First-principles data

Ba2TiSnO6 [Fm-3m, cubic], +1.5% biaxial strain in the (110) plane by PET-OMAD-S (machine-learned potential) => average volume per atom 13.6 A^3/atom
Ba2OTe [R-3m, rhombohedral] by DFT-PBE => average volume per atom 31.2 A^3/atom; vs experimental value: Ba2OTe (P4/nmm): volume = 31.49 Å³/atom (200 K, diffraction)